DFT results

Zn₃In₂S₆ in P3m1 by vdW-DF3-opt2 => formation energy from the elements -0.68 eV per atom
BaAl₄Se₇ in Pc by AM05 => formation energy from the elements -1.05 eV per atom
Nd₃Ni₁₃B₂ in P6/mmm by LDA => formation energy from the elements -0.39 eV per atom
PdCrO₂ in R3̄m by vdW-DF3-opt2 => formation energy from the elements -1.52 eV per atom
CdI2-type palladium ditelluride by HSE06 => formation energy from the elements -0.39 eV per atom [expt.: formation enthalpy = -75.75 kJ/mol (298.15 K, solution calorimetry)]
α-potassium lutetium double tungstate by r2SCAN+D4 => formation energy from the elements -2.79 eV per atom
Zn₄Si₂O₇(OH)₂·H₂O in Imm2 by HSEsol => formation energy from the elements -1.89 eV per atom [expt.: formation enthalpy = -2.003 eV/atom (298.15 K, melt solution calorimetry)]
K₃Cr₂P₃S₁₂ in P2₁/c by HSEsol (remark: it relaxed far from the starting structure) => formation energy from the elements -0.88 eV per atom